rev-vdW-DF2 gives an isolated sheet of PbO-type FeTe (2 layers) a workfunction of 4.55 eV. Experiment gives FeTe (P4/nmm) a work function of 4.43 eV (film, 10 layers, (001) face, UPS).
rev-vdW-DF2 predicts that an isolated sheet of MoSeTe (space group Pm, no. 6) (2 layers) (remark: doubtful) has a workfunction of 4.58 eV.
GGA-PBEsol predicts that the (100) facet of TiW (space group Cmmm, no. 65) (11.0 Å film) has a workfunction of 3.92 eV.
revPBE gives the (110) surface of Fe2CoNi (space group P4/mmm) (8.2 Å film) a workfunction of 4.40 eV.
GGA-PBE gives the (100) surface of Ru2CuAl (space group Pmn21) (8.6 Å film) a workfunction of 4.91 eV.
r2SCAN+rVV10 predicts that a (100) film of HfTiSi2 (about 7 Å thick (on the ordered crystal's own axes), with Zr for the outermost Ti) has a workfunction of 3.60 eV.
LDA gives the (101) surface of CoNiSi4 (space group P4/mmm) (9.2 Å film) a workfunction of 5.15 eV.
PBE+D3(BJ) gives an isolated sheet of NbSnS4 (space group P2/m, no. 10) (2 layers) a workfunction of 5.72 eV.
GGA-PBE predicts that the (110) facet of CaGa2C2 (space group P2/m, no. 10) (7.7 Å film) has a workfunction of 3.67 eV.
GGA-PBEsol gives the (110) facet of CsCl-type SrCd (11.2 Å film) a workfunction of 2.85 eV.
GGA-PBE predicts that the (110) surface of Co (space group Fm-3m) (6.2 Å film) has a workfunction of 4.50 eV. Experimentally, Co (fcc, Fm-3m) has a work function of 5 eV.
LDA predicts that an isolated sheet of HfZr3Sn4Te16 has a workfunction of 5.37 eV.
LDA predicts that the (11-20) facet of Ir2Pd2GeSi (space group P3m1, no. 156) (4.1 Å film) has a workfunction of 5.09 eV.
GGA-PBE predicts that the (100) surface of Ca2Pd2Ge (space group Fdd2) (7.4 Å film) has a workfunction of 3.46 eV.
r²SCAN predicts that the (001) facet of Ti (space group Fm-3m, no. 225) (4.1 Å film) has a workfunction of 4.06 eV. Experimentally, Ti (P63/mmc) has a work function of 4.09 eV (mean of literature values).
GGA-PBEsol predicts that the (010) surface of NbWGe2Si2 (space group Cm) (9.8 Å film) has a workfunction of 4.60 eV.
GGA-PBE predicts that the (100) facet of In3NAs2 (space group I-4m2, no. 119) (8.1 Å film) (remark: doubtful) has a workfunction of 4.56 eV.
WC gives the (010) facet of Co4HfZrSi4 (space group C2/m, no. 12) (3.7 Å film) a workfunction of 4.54 eV.
GGA-PBE gives the (11-20) surface of ScInN2 (space group R-3m) (4.9 Å film) a workfunction of 3.73 eV.
RPBE gives the (11-20) facet of PtNiSi (space group P3m1, no. 156) (5.8 Å film) a workfunction of 4.63 eV.
SCAN gives the (010) surface of C54 TiSi2 (space group Fddd) (10.2 Å film) a workfunction of 4.70 eV. In the lab, TiSi2 (Fddd) shows a work function of 3.95 eV.
GGA-PBE predicts that an isolated sheet of Zr2Ti2Te7Se (remark: doubtful) has a workfunction of 4.89 eV.
GGA-PBE gives a thin (001)-oriented layer of LuN (about 10 Å thick, with Ti for the outermost Lu) a workfunction of 3.42 eV.
PW91 predicts that the (0001) surface of hcp Ag (space group P63/mmc) (19.1 Å film) has a workfunction of 4.35 eV. As measured, Ag (Fm-3m) has a work function of 4.7 eV (photoelectric).
PBE+D3 gives the (100) facet of ordered Mg0.6Zn0.4O (space group C2/m, no. 12) (17.5 Å film) a workfunction of 5.33 eV.
GGA-PBEsol predicts that the (110) surface of tetragonal WSi2 (space group I4/mmm) (11.3 Å film) has a workfunction of 4.39 eV. Measurements on WSi2 (I4/mmm) find a work function of 4.7 eV (300 K).
LDA gives the (311) facet of fcc Al (10.9 Å film) a workfunction of 4.19 eV. When Al (Fm-3m) is measured, the work function is 4.28 eV (clean metal electrode).
r²SCAN predicts that the (100) facet of RuIrO4 (space group P-42_1m, no. 113) (4.5 Å film) has a workfunction of 5.94 eV.
LDA gives the (110) facet of MnCoB4 (space group Pmm2, no. 25) (9.4 Å film) a workfunction of 5.35 eV.
GGA-PBE predicts that the (10-10) facet of Ni2In3 (space group P-3m1, no. 164) (7.5 Å film) has a workfunction of 4.28 eV.
LDA predicts that the (11-20) facet of SrPtAs (space group P6_3/mmc, no. 194) (6.4 Å film) has a workfunction of 3.91 eV.
LDA gives the (110) facet of Sc2ZnAl (space group Fm-3m, no. 225) (9.4 Å film) a workfunction of 4.05 eV.